First-principles data

Compound, Symmetry, System, Method, Remark, Result, measured
NiRh2Be6, P-3m1, -, DFT-r2SCAN, -, crystallographic density D_x 6.24 g cm⁻³; energy above the convex hull of competing phases 79 meV atom⁻¹; cohesive energy per atom 4.70 eV per atom; total DOS at the Fermi energy 0.33 per eV per atom, -
Lu5Pb3Ge, C2/m, (001) surface, DFT-r2SCAN, -, surface formation energy 1.12 J/m², -
orthorhombic AgYCsTe3, "Cmcm, No. 63", (152) surface plane, r²SCAN+rVV10, -, workfunction 4.65 eV, -
trigonal CAS2, "P-3c1, No. 165", -, DFT-r2SCAN, -, "κ_lat along the a axis at 300 K from the phonon Boltzmann equation in r2SCAN 10.99 W/mK; BTE-calculated b-direction phonon thermal conductivity κ_ph at 300 K in r2SCAN 10.99 W/mK; c-axis lattice thermal conductivity at 300 K from the Boltzmann transport equation with r2SCAN 6.37 W/mK; phonon mean free path at 50% cumulative lattice thermal conductivity at 300 K (BTE, r2SCAN) 27.2 nm; isotropic average of the lattice thermal conductivity tensor at 300 K without isotopic disorder (phonon Boltzmann equation, r2SCAN meta-GGA) 9.51 W/mK; fractional four-phonon contribution to the inverse lifetime of heat-carrying phonons at 300 K from Boltzmann transport theory at the r2SCAN level 6.1 %", "CaAl2Si2O8 (anorthite, P-1): thermal conductivity 1.69 W/(m K) (293 K), thermal conductivity 1.68 W/(m K) (295 K)"
trigonal germanium ditelluride, "P-3m1, No. 164", "wavelength: 1240, thickness: 10", DFT-r2SCAN, -, CIELAB b* 5; chroma C* 9; α_sol (flat surface) 17 %; luminous transmittance in daylight (10 nm film) 32 %; hyperbolic window width ΔE 0.00 eV; absolute reflectance anisotropy between polarizations at 1240 nm 7 points, -
tetragonal Al5Mn6Si6, "I4mm, No. 107", -, r²SCAN+rVV10, -, formation energy per atom -0.30 eV per atom, -
Sr2CdBiAs, Cmc21, -, r²SCAN+rVV10, -, G-modulus 25 GPa; Young's modulus 62 GPa, -
rhombohedral rhodium monotelluride, "R-3m, No. 166", -, vdW-DF-cx, -, magnetic moment per atom 0.00 μB/atom, -
orthorhombic Co3Ge2, "Pnma, No. 62", -, DFT-r2SCAN, -, crystallographic density D_x 8.51 g cm⁻³; energy above the convex hull of competing phases 53 meV atom⁻¹; cohesive energy per atom 4.42 eV per atom; total DOS at the Fermi energy 0.29 per eV per atom, -
monoclinic WMgErLiN4, "Pc, No. 7", -, DFT-HSE06, 4f levels left out, calculated smallest direct gap 4.22 eV; calculated electronic band gap E_g with SOC included 3.69 eV, -
FeSb2, Pnnm, -, DFT-r2SCAN, -, largest site-resolved magnetic moment 2.13 μB; saturation magnetization 0.00 T; Fermi-level spin polarization magnitude 0.00 %; energy by which FM order is favored over the best competing order -24 meV per magnetic atom, -
rhombohedral tin monophosphide, "R3m, No. 160", carriers: holes, DFT-HSE06, -, minimum effective mass of holes over all directions at the HSE06 level 0.09 m_e; HSE06 hole effective mass along the heaviest direction 1.08 m_e; assured hole density-of-states effective mass (HSE06) 0.48 m_e; valence-band N_v*K* at the HSE06 level 3.1; assured N_v*K* for holes (HSE06) 3.1; smallest HSE06-calculated vertical energy distance from the hole band to the next band near the VB edge 1.35 eV, -
cubic ZnNiAs, "F-43m, No. 216", spin-orbit: if heavy, isotropic Eliashberg theory in r²SCAN, -, isotropic Migdal–Eliashberg critical temperature 3.8 K, -
rhombohedral germanium(II) selenide, "R-3m, No. 166", -, r²SCAN+D4, -, B_0 31 GPa, GeSe (Pnma): bulk modulus 37.9 GPa
trigonal AlCoFe, "P3m1, No. 156", (11-20) surface plane, DFT-r2SCAN, -, workfunction 4.66 eV, -
Mg3HfNi8Ga4, Pm-3m, -, "r²SCAN, quasi-harmonic to first order", -, α_V/3 at 300 K (r2SCAN) 14.8 ×10⁻⁶ K⁻¹; r2SCAN average linear TEC in the range 300–1000 K 15.6 ×10⁻⁶ K⁻¹; thermodynamic Gruneisen parameter γ_th at T = 300 K from the r2SCAN meta-GGA 2.05; r2SCAN thermal pressure coefficient at 300 K 6.23 MPa/K, -
Rb2CdGe, Cmcm, (310) surface, DFT-r2SCAN, perhaps lowered by a distortion, surface formation energy 0.36 J/m², -
tetragonal Y2AsSe, "P4/mmm, No. 123", -, "r²SCAN+rVV10, from the Fermi surface", -, ⟨ω_p⟩ 4.85 eV, -
Li3MgGeP3, Cc, "bands: hse06, direction: fastest, kelvin: 300, field: 100, length: 50", ensemble Monte Carlo (on r²SCAN's valleys corrected by HSE06), "with couplings borrowed from higher states, still rising where the simulation ends", maximum electron drift velocity 1.63 10⁷ cm/s, -
GaSbTe, Pnma, -, rev-vdW-DF2, -, formation energy per atom -0.20 eV per atom, -
Pd3Te2, R32, no spin, DFT-r2SCAN, -, crystallographic density D_x 8.87 g cm⁻³; cohesive energy per atom 3.76 eV per atom; total DOS at the Fermi energy 0.337 per eV per atom, "Pd3Te2 (Rh3Te2 type, Cmcm): density 9.87 g/cm³ (X-ray density, X-ray diffraction)"
orthorhombic LiSi3As3, "Pnma, No. 62", -, r²SCAN+rVV10, -, crystallographic density D_x 3.25 g cm⁻³; energy above the convex hull of competing phases 19 meV atom⁻¹; cohesive energy per atom 3.84 eV per atom, -
B1 neodymium monotelluride, -, -, "the Hubbard-I limit (on PBEsol, with multiplets scaled to measurement)", -, valence state of the f-block ion (Hubbard-I limit) 3; energy cost of promoting an electron from the occupied bands into the f states within Hubbard-I 1.0 eV, -
monoclinic VCrRbO3F3, "P21/m, No. 11", "double counting: following, kelvin: 600", "r²SCAN+DMFT at 600 K, paramagnetic", -, gap in the paramagnetic DMFT spectral function 2.4 eV; largest screened local moment along one axis from paramagnetic DMFT 2.90 μB; largest instantaneous local magnetic moment along one axis from DMFT 3.00 μB, -
tetragonal InCdHgAgS4, "I-4, No. 82", -, r²SCAN+rVV10, -, G-modulus 14 GPa; Young's modulus 40 GPa, -
orthorhombic lithium metaniobate, "Pna21, No. 33", -, DFT-HSE06, -, calculated smallest direct gap 4.59 eV; calculated electronic band gap E_g with SOC included 4.59 eV; crystallographic density D_x 4.55 g cm⁻³; energy above the convex hull of competing phases 29 meV atom⁻¹, "LiNbO3 (R3c): smallest direct gap 4.12 eV (optical absorption); LiNbO3 (trigonal 3m, R3c): density 4.64 g/cm³ (single crystal); LiNbO3 (trigonal, R3c): band gap 4.0 eV"
N-diniobium pentoxide, -, -, DFT-HSE06, without LO-TO splitting, highest phonon wavenumber at q = 0 (without LO–TO splitting) 1045 cm⁻¹, "Nb2O5 (H, P2/m): highest zone-centre phonon 995 cm⁻¹ (298 K)"
BaLa2In2O7, P42/mnm, -, DFT-r2SCAN, -, G-modulus 56 GPa; Young's modulus 148 GPa, -
rhombohedral AlCoO3, "R3c, No. 161", -, r²SCAN+U, -, G-modulus 167 GPa; Young's modulus 414 GPa, -
orthorhombic VCs2Se3, "Cmcm, No. 63", (001) surface plane, DFT-r2SCAN, may be polar, surface formation energy 0.57 J/m², -
HfSnGeO6, P42nm, -, DFT-r2SCAN, -, B_0 227 GPa, -
monoclinic TlCs3Sb2, "C2/m, No. 12", -, DFT-r2SCAN, -, formation energy per atom -0.49 eV per atom, -